Calculated properties

formula, space group, system, theory, remark, result, measured
face-centered cubic Al, -, -, r2SCAN+rVV10, -, "C44 45.61 GPa; Poisson's ratio (Hill) 0.307; speed of sound (longitudinal, polycrystalline) 7.263 km/s; polycrystalline transverse sound velocity 3.831 km/s; Debye characteristic temperature from elastic data 508.0 K", "C44 28.5 GPa (fcc), Poisson's ratio 0.35 (refined aluminium), longitudinal speed of sound 6.42 km/s (polycrystal, 295 K), transverse speed of sound 3040 m/s (298 K, rolled), Debye temperature 398 K (fcc)"
MnFe2, C2/m, -, MACE-MPA-0 (machine-learned potential), -, V/N 10.7 Å³/atom, -
Cu2PF, R-3m, at 6 GPa, PW91, -, electronic density of states near the Fermi level (within about 0.2 eV) 0.293 states/eV per atom; Fermi-surface average of v_F 6.394 10⁵ m/s, -
Ti3W3Al2C4, P3m1, -, GGA-PBE, -, crystal density 8.951 g/cm³; average nearest-neighbor distance 2.233 angstrom; a 3.018 angstrom; c 18.75 angstrom; average W-site bond length (3 nearest neighbors) 2.124 angstrom, -
ordered CdS0.6Te0.4, R3m, -, PBEsol+D3, -, calculated bandgap 0.00 eV, "CdS0.6Te0.4 (alloy): optical gap 1.54 eV (film, direct allowed transition, Tauc plot)"
Hf2Te3S3, -, "sheet, +2% biaxial strain in its plane", GGA-PBEsol, -, electronic density of states near the Fermi level (within about 0.2 eV) 0.210 states/eV per atom; strain energy 4.598 meV/atom; average in-plane stress (tensile positive) 1.323 N/m, -
ordered Mg0.5Zn0.5O, P-4m2, -, GGA-PBEsol, -, V/N 12.1 Å³/atom, -
BaSr2Hf3O9, P4/mmm, -, r2SCAN meta-GGA, doubtful, m_h* (harmonic average over directions) 1.312 m₀, -
Mg4CePtAg2, R-3m, uniaxial [11-20] strain of -1%, GGA-PBEsol, -, V/N 20.4 Å³/atom, -
Pb6SeTe5, P2/m, -, GLLB-SC, doubtful, m_e* 0.15 m₀, -
chalcopyrite AgGaS2, I-42d, -, CHGNet 0.3.0 (machine-learned potential), -, V/N 22.0 Å³/atom, volume 21.30 Å³/atom (diffraction)
LiNbO3-type MgSiO3, -, ε_biax = -2.4% in the (0001) plane, GGA-PBE, -, a 4.760 angstrom; c 12.74 angstrom; crystal density 4.000 g/cm³; average nearest-neighbor distance 1.797 angstrom; shortest center-to-vertex distance in the O coordination polyhedron 1.753 angstrom; longest O–neighbour distance in the first coordination sphere 2.102 angstrom, "unstrained MgSiO3 (orthopyroxene, Pbca): density 3.198 g/cm³"
rock-salt CsF, Fm-3m, -, WC, -, calculated smallest direct gap 5.692 eV, -
K5CsS6, Amm2, -, HSE06@PBE, -, calculated bandgap 2.55 eV, -
ordered Ga0.5Al0.5N, P3m1, -, HSE06 hybrid DFT, -, calculated smallest direct gap 4.131 eV, -
Cd3HgSTe3, Ima2, -, r2SCAN meta-GGA, doubtful: it includes the strain energy of another functional's geometry, configurational energy (R3m ordering taken as zero) 0.394 meV/atom, -